Calculated properties

DFT (PBE) gives the (11-20) surface of FePd (space group P-6m2) (8.2 Å film) a magnetization M of 1.68 Bohr magnetons per atom.
DFT (r2SCAN) predicts that ZnCdMg2Te2O2 (space group Pm) has an average volume per atom of 19.9 Å³/atom.
DFT (PBEsol) gives the (001) surface of rock-salt GeC (thickness t = 10.8 Å) a mean density of states in a window of roughly ±0.2 eV centred on EF of 0.344 states/eV per atom.
HSE06@PBE gives a (110) film of CdSe (about 13 Å thick) an electron affinity of 4.44 eV.
DFT-LDA gives ordered K0.5Na1.5Se (space group P-4m2) an average volume per atom of 27.3 Å³/atom.
rev-vdW-DF2 predicts that a nanosheet of ordered FeS0.5Se0.5 (space group P4mm) (number of layers: 2) (remark: doubtful) has an energy of cleavage of 0.41 J m⁻².
DFT (PBEsol) predicts that the point defect Cd_Ag in AgSrAs (space group P63/mmc) (1-in-8 replacement) has a substitutional energy of 0.73 eV.
DFT (PBE) gives a neutral O vacancy (next to 1 Ir and 2 Mo) in Mo2RuIrO8 (space group Cmmm) (24-atom cell) a mean outward displacement of first-shell atoms from the defect site of -0.390 Å and a maximum change in position of a host atom of 0.545 Å.
When Fe (bcc, Im-3m) is measured, the saturation moment per atom is 2.2 μB. DFT (PBEsol) gives Fe (space group Fm-3m) a magnetization M of 0.00 Bohr magnetons per atom.
DFT (PBEsol) predicts that the point defect Sc_Y in NbYO4 (space group P2/c) (1-in-4 replacement) has a substitutional energy of 0.97 eV.
hybrid DFT (HSE06) gives the (11-20) surface of ordered AlP0.5As0.5 (space group P3m1) (thickness t = 7.9 Å) an ionization energy of 6.13 eV.
Experiment gives TaLiO3 (R3c) a volume of 10.57 Å³/atom (293 K, diffraction). SevenNet-0 (machine-learned potential) gives paraelectric TaLiO3 an average volume per atom of 11.0 Å³/atom.
SevenNet-0 (machine-learned potential) predicts that the (11-20) surface of AlScYN3 (space group P3m1) (thickness t = 9.5 Å) has a surface energy γ of 1.54 J m⁻².
MACE-MPA-0 (machine-learned potential) predicts that Pd3Pt2 (space group C2/m) (remark: without LO-TO splitting) has a highest phonon wavenumber at q = 0 (without LO–TO splitting) of 196 1/cm.
SevenNet-l3i5 (machine-learned potential) predicts that the (11-20) surface of GeSiCSn (space group R3m) (thickness t = 5.7 Å) has a surface energy γ of 0.93 J m⁻².
DFT (r2SCAN) predicts that the (001) surface of Ta2ZrSi6 (space group C222) (thickness t = 20.1 Å) has a mean density of states in a window of roughly ±0.2 eV centred on EF of 0.347 states/eV per atom.
DFT (PBEsol) gives the (110) surface of Al2CoRu (space group P4/mmm) (thickness t = 6.2 Å) a work function φ of 4.90 eV.
DFT (PBEsol) predicts that the (110) surface of ZrSi2 (space group Fddd) (4.4 Å film) has a mean density of states in a window of roughly ±0.2 eV centred on EF of 0.426 states/eV per atom.
PET-OMat-S (machine-learned potential) predicts that the (010) surface of Ni2BaAs2 (space group C2/m) (thickness t = 8.4 Å) has a surface energy γ of 0.54 J m⁻².
DFT (r2SCAN) gives the point defect Al_Zn in ZnGePAs (space group R3m) (25% Al-doped) a mean density of states in a window of roughly ±0.4 eV centred on EF of 0.201 states/eV per atom.
DFT (PBEsol) gives Co2BeSi (space group Fm-3m) an average volume per atom of 9.3 Å³/atom.
As measured, CaAgP (P-62m) has a volume of 19.93 Å³/atom (diffraction). DFT-LDA predicts that CaAgP (space group P-62m) has an average volume per atom of 18.6 Å³/atom.
In the lab, bulk GaCuSe2 (chalcopyrite, I-42d) shows a band gap of 1.7 eV (298 K). HSEsol predicts that the (110) surface of chalcopyrite GaCuSe2 (thickness t = 6.0 Å) has a calculated direct band gap of 1.902 eV.
PBE0 predicts that the point defect Cd_Ga in GaInSc2O6 (space group R3) (1-in-4 replacement) has a calculated largest Eg near the Fermi energy of 4.207 eV, a calculated E_gap (HOMO-LUMO) of 0.000 eV, a net spin magnetisation per cell of 1 μB and a largest local spin magnetic moment μ_spin of 0.137 μB.